## Mn1 Mo2 Ru2 Ta1 (I4/mmm, tetragonal)
MACE-MPA-0 (machine-learned potential) results
θ_D from elastic constants: 304.6 K

## A15 Cr, substitutional magnesium dopant (14-fold site), 1-in-32 replacement
r2SCAN+rVV10 results
energy of substitution: 2.61 eV

## Mn1 Pt2 Zn8 (Immm, orthorhombic), (010) surface plane, film thickness 3.5 Å
DFT-PBEsol results
remark: not the ground state
calculated bandgap energy: 0.00 eV

## tolovkite (IrSbS) (P213), P substituting for S, 1 in 8
r2SCAN+D3(BJ)-ATM results
energy of substitution: 0.89 eV

## Co1 Ga1 Ru1 V1 (F-43m, cubic), molybdenum substituting for vanadium, 1-in-8 replacement
DFT (r2SCAN) results
DOS within ~0.4 eV of E_F: 0.537 states/eV per atom
spin polarisation in the vicinity of the Fermi level: 79.78 %
total spin magnetic moment of the cell: 9.034 Bohr magnetons
highest spin magnetic moment among all atomic sites: 1.328 Bohr magnetons

## Mg3Y2Si3N8 (Pm)
PBE0 results
calculated largest E_g near the Fermi energy: 3.073 eV
calculated occupied-unoccupied gap: 3.073 eV

## 1T-PtS2 (P-3m1, trigonal), iron substituting for platinum, x_Fe = 16.7%
mTASK results
total spin magnetic moment of the cell: 1.937 Bohr magnetons
highest spin magnetic moment among all atomic sites: 2.285 Bohr magnetons

## Pb5 S2 Se1 Te2 (Imm2, orthorhombic)
DFT (r2SCAN) results
unit cell dimension a: 4.392 angstrom
unit-cell parameter b: 6.290 angstrom
cell parameter along the c axis: 22.07 angstrom

## Ag1 Pd5 Sc4 (P4/mmm, tetragonal), (110) surface plane, film thickness 9.3 Å
hybrid DFT (HSE06) results
remark: doubtful: it includes the strain energy of another functional's geometry
surface energy γ: 1.19 J/m2

## Co3 Fe4, (001)-oriented slab, ~10 Å thick ({100} of the parent cubic lattice), outermost Fe replaced by Cr
WC results
net spin moment: 2.31 μB per atom

## Cl5 Cs2 Ni1 (I4mm, tetragonal)
hybrid DFT (HSE06) results
calculated bandgap energy: 1.85 eV

## H4 Hf4 I4 Se3 Te1 (R3m, rhombohedral)
SCAN+rVV10 results
remark: doubtful: it includes the strain energy of another functional's geometry
E_form: -1.05 eV per atom

## NbS3-I (P-1, triclinic), tantalum substituting for niobium (site 1 of 2), 1-in-8 replacement
r2SCAN+D3(BJ) results
calculated largest E_g near the Fermi energy: 0.461 eV
calculated occupied-unoccupied gap: 0.461 eV
expt.: undoped NbS3 (P-1): band gap = 1.0 eV (photoconduction edge)

## Mn1 P4 (Cc, monoclinic), tin substituting for phosphorus (site 8 of 8), 1-in-32 replacement
DFT (r2SCAN) results
remark: doubtful
energy of substitution: 2.45 eV

## Al4 As5 Ga2 Sb1 (R3, rhombohedral), zinc substituting for gallium (next to 4 As), 1-in-8 replacement
DFT (r2SCAN) results
energy of substitution: 0.78 eV

## TaV4Ga3 (Immm), (010) surface, 10.3 Å film
DFT (r2SCAN) results
mean nearest-neighbour (NN) spacing: 2.598 angstrom
slab thickness between the outermost nuclei: 8.300 angstrom
shortest nearest-neighbor distance: 2.497 angstrom

## Cs2 O2 Pb1 (P-1, triclinic)
r2SCAN+rVV10 results
volume per atom: 27.6 Å³/atom

## AlB2-type MnB2, magnesium substituting for manganese, 1-in-8 replacement
MS1 results
DOS within ~0.4 eV of E_F: 0.177 states/eV per atom
spin polarisation in the vicinity of the Fermi level: -5.37 %
total spin magnetic moment of the cell: 4.318 Bohr magnetons
highest spin magnetic moment among all atomic sites: 3.260 Bohr magnetons

## C1 Mo2 Si2 Y1 (P4/mmm, tetragonal), neutral vacancy on the yttrium sublattice, pure-element reservoirs, 48-atom supercell
DFT (LDA) results
remark: doubtful: it includes the strain energy of another functional's geometry
defect formation energy: 5.05 eV

## Pd4AgSn, (100) film, about 8 Å thick (on the ordered crystal's own axes)
DFT-PBEsol results
unit cell dimension a: 3.891 angstrom
unit-cell parameter b: 5.729 angstrom
mean nearest-neighbour (NN) spacing: 2.717 angstrom
thickness t measured between outermost atomic centres: 6.807 angstrom

## C2 In1 Nb4 P1 (P-6m2, hexagonal), (11-20) surface plane, film thickness 6.4 Å
hybrid DFT (HSE06) results
remark: doubtful: it includes the strain energy of another functional's geometry
surface energy γ: 2.54 J/m2

## C3 Si2 Ti1 (Cm, monoclinic), bismuth substituting for silicon (site 1 of 4), 1-in-16 replacement
DFT (r2SCAN) results
energy of substitution: 4.74 eV

## Cr1 N1 Ti1 (P4/nmm, tetragonal), (100) surface plane, film thickness 4.4 Å
DFT-PBEsol results
remark: doubtful
DOS within ~0.2 eV of E_F: 0.744 states/eV per atom
spin polarisation in the vicinity of the Fermi level: 30.68 %
highest spin magnetic moment among all atomic sites: 1.353 Bohr magnetons

## In4 N1 P3 (Amm2, orthorhombic)
HSEsol results
calculated occupied-unoccupied gap: 0.054 eV